Cd1 S1 Se1 Te1 Zn2 in #8 by HSE06 => conduction-band effective mass 0.14 m_e
Ga2 In3 Sb5 in #119 by PET-OMAD-S (machine-learned potential) => formation enthalpy -0.08 eV per atom
Ra1 S1 Sr1 Te1 in #160, uniaxial [0001] strain of +1% by r2SCAN => static relative permittivity 12.1
Cu1 Mg1 Sc1 Sn1 in #216 by HISS => Hill-averaged shear modulus G$_H$ 31.47 GPa, aggregate Young's modulus Y (VRH) 82.38 GPa, C$_{11}$ 96.75 GPa, C$_{12}$ 59.34 GPa, C$_{44}$ 44.60 GPa, isotropic Poisson ratio (VRH) 0.309
Cd1 Li2 Te4 Th1 in #10 by r2SCAN => formation enthalpy -1.07 eV per atom
Cs1 S2 Y1 in #166 by r2SCAN (remark: without LO-TO splitting) => highest Γ-point phonon frequency 273 cm⁻¹
Ta3Nb3CN2 in P3m1 by PET-OMAD-S (machine-learned potential) => Hill-averaged shear modulus G$_H$ 90.74 GPa, aggregate Young's modulus Y (VRH) 241.2 GPa, C$_{11}$ 385.6 GPa, C$_{12}$ 133.2 GPa, C$_{13}$ 172.1 GPa, C$_{33}$ 390.3 GPa
alpha-Li$_2$O, (110)-plane biaxial strain: -3% by HSE06 => theoretical band-gap energy 6.65 eV [measured: unstrained Li2O (Fm-3m): band gap 8.0 eV (single crystal)]
Pd4SnBi in F-43m, on the lattice of Ag4SnBi by PBEsol+DMFT => largest long-lived d-shell local moment in the paramagnetic state 0.063 Bohr magnetons, highest instantaneous on-site magnetic moment of the d electrons 0.672 Bohr magnetons, quasiparticle mass enhancement factor m*/m$_b$ 1.086
As1 Cs1 Mg2 Na1 Sb1 in #44 by optPBE-vdW => theoretical band-gap energy 0.72 eV
La6SbAs2Te3 in C2/m by PET-MAD-S 1.6 (machine-learned potential) => formation enthalpy -1.81 eV per atom
Cr1 F6 Sb1 in #148 by PBEsol+DMFT => largest long-lived d-shell local moment in the paramagnetic state 2.945 Bohr magnetons, highest instantaneous on-site magnetic moment of the d electrons 3.034 Bohr magnetons
As1 B3 In2 P4 in #160 by HSE06 (remark: doubtful) => theoretical band-gap energy 0.26 eV
Mg1 O4 Sr1 Zn2 in #121 by HSE06 => theoretical band-gap energy 3.05 eV
Li2 O3 Zr1 in #65 by r2SCAN (remark: doubtful: the cell isn't fully relaxed) => theoretical direct band gap 4.662 eV [measured: Li2 O3 Zr1 (C2/c): smallest direct gap 5.5 eV (powder, UV-vis diffuse reflectance)]
Al2 Ca2 Ga4 Mg1 Zn1 in #21 by HSE06 => compression modulus 60 GPa
Br1 Cl3 Cs1 Rb1 Tl2 in #6 by EV93 => one-third of the trace of the high-frequency dielectric tensor 2.930, directionally averaged long-wavelength refractive index 1.712
Be3 Mg1 S3 Se1 in #156 by SevenNet-0+D3(BJ) (machine-learned potential) (remark: without LO-TO splitting) => highest Γ-point phonon frequency 636 cm⁻¹
CsCl-type PdIn, uniaxial [110] strain of -0.8% by r2SCAN => average volume per atom 17.4 Å³ per atom
Ir3 Sr1 Ti2 in #123 by SevenNet-l3i5 (machine-learned potential) (remark: without LO-TO splitting) => highest Γ-point phonon frequency 268 cm⁻¹
C1 Ge1 in #160 by PBEsol+D3(BJ) => average volume per atom 11.9 Å³ per atom
Al4 La1 Rh1 Si2 in #123 by r2SCAN => bulk resistivity at room temperature 34.3 μΩ·cm
Co5 Ir1 in #12 by MACE-MPA-0 (machine-learned potential) => min. optical phonon freq. at Γ (imag. as negative) 96.80 cm⁻¹
Ba2 F1 O3 Sc1 in #129 by PBEsol => formation enthalpy -3.34 eV per atom